Simulation summary

Eu2Pd3AuGa4 in P-4m2; r2SCAN (remark: the magnetic order is undecided); maximum local magnetic moment: 6.82 μ_B; magnetic polarization J: 0.00 T; Fermi-level spin polarization magnitude: 0.00 %; magnetic energy difference ΔE = E_other − EFM (lowest-energy other order): -1 meV per magnetic atom
Ru₂Mg₂O₇ in I4₁22; r2SCAN; maximum local magnetic moment: 1.25 μ_B; magnetic polarization J: 0.00 T; magnetic energy difference ΔE = E_other − EFM (lowest-energy other order): -166 meV per magnetic atom
Mn2FeTaO6 in R3; HSE06; maximum local magnetic moment: 4.17 μ_B; magnetic polarization J: 0.52 T; magnetic energy difference ΔE = E_other − EFM (lowest-energy other order): -108 meV per magnetic atom
FeMn₃Sc₂ in Cmcm; r2SCAN (remark: the magnetic order is undecided); maximum local magnetic moment: 3.37 μ_B; magnetic polarization J: 0.42 T; Fermi-level spin polarization magnitude: 1 %; magnetic energy difference ΔE = E_other − EFM (lowest-energy other order): -130 meV per magnetic atom
FeSr₃O₆ in P2₁/c; r2SCAN (remark: the magnetic order is undecided); maximum local magnetic moment: 2.35 μ_B; magnetic polarization J: 0.33 T
MnRb₂F₅ in P4/mmm; r2SCAN+U; maximum local magnetic moment: 3.28 μ_B; magnetic polarization J: 0.00 T; magnetic energy difference ΔE = E_other − EFM (lowest-energy other order): -44 meV per magnetic atom [lab value: ordered moment 3.3 μB (for Mn, neutron powder diffraction)]
TaCeSr₂O₆ in C2/m; r2SCAN+U (remark: the magnetic order is undecided); maximum local magnetic moment: 0.93 μ_B; magnetic polarization J: 0.08 T; magnetic energy difference ΔE = E_other − EFM (lowest-energy other order): 0.0 meV per magnetic atom
ScCaSb in P4/nmm; r2SCAN (remark: the magnetic order is undecided); maximum local magnetic moment: 0.43 μ_B; magnetic polarization J: 0.00 T; Fermi-level spin polarization magnitude: 0.00 %; magnetic energy difference ΔE = E_other − EFM (lowest-energy other order): -1 meV per magnetic atom
Co₃Ti₂Sc in P4/mmm; r2SCAN; maximum local magnetic moment: 1.34 μ_B; magnetic polarization J: 0.28 T; Fermi-level spin polarization magnitude: 72 %; magnetic energy difference ΔE = E_other − EFM (lowest-energy other order): 44 meV per magnetic atom
Sn₂GaFe₃ in P6/mmm; r2SCAN; maximum local magnetic moment: 2.47 μ_B; magnetic polarization J: 0.00 T; Fermi-level spin polarization magnitude: 0.00 %; magnetic energy difference ΔE = E_other − EFM (lowest-energy other order): -15 meV per magnetic atom
V₃KO₇ in Pmmn; r2SCAN+U; maximum local magnetic moment: 0.66 μ_B; magnetic polarization J: 0.00 T; magnetic energy difference ΔE = E_other − EFM (lowest-energy other order): -9.2 meV per magnetic atom
Al₁₆Rh₇Zr₆ in Fm-3m; r2SCAN; maximum local magnetic moment: 0.17 μ_B; magnetic polarization J: 0.06 T; Fermi-level spin polarization magnitude: 9 %; magnetic energy difference ΔE = E_other − EFM (lowest-energy other order): 5 meV per magnetic atom